Calculated properties

Q: What does HSE06@PBE give for GeSiO4 [No. 109]?
A: The theoretical band gap Eg is 5.01 eV.

Q: What does PBE0 give for In2AsSb [No. 156]?
A: The theoretical band gap Eg is 0.68 eV.
When InAs0.50Sb0.50 (alloy, zinc blende, F-43m) is measured, the band gap is 0.11 eV (film, 5 K, magneto-infrared transmission).

Q: What does HSE06@PBE give for the (111) calcium fluoride surface [No. 225] (thickness t = 15.7 Å)?
A: The theoretical band gap Eg is 8.79 eV.
Measurements on bulk CaF2 (Fm-3m) find a band gap of 11.6 eV.

Q: What does HSE06 give for tetradymite-type Sb2SeTe2 [No. 166] (remark: doubtful: the step to a band edge, which was taken from another method's bands, may not hold here)?
A: The theoretical band gap Eg is 0.00 eV.
In the lab, it shows a band gap of 0.34 eV (296 K, optical transmission).

Q: What does HSE06@PBE give for Si2GeC [I212121]?
A: The theoretical band gap Eg is 1.32 eV.

Q: What does HSE06 give for SnSi2N4 [No. 6]?
A: The theoretical band gap Eg is 3.54 eV.

Q: What does HSE06@PBE give for the (11-20) surface of GaAlO3 [R-3] (4.9 Å film)?
A: The theoretical band gap Eg is 3.62 eV.
Experiment gives GaAlO3 (alloy, R-3c) a band gap of 6.45 eV (film, XPS energy-loss onset).

Q: What does LDA give for the (001) face of low cristobalite (silica) (thickness t = 10.6 Å)?
A: The theoretical band gap Eg is 3.56 eV.
As measured, bulk SiO2 (phase not stated) has a band gap of 9.0 eV (300 K).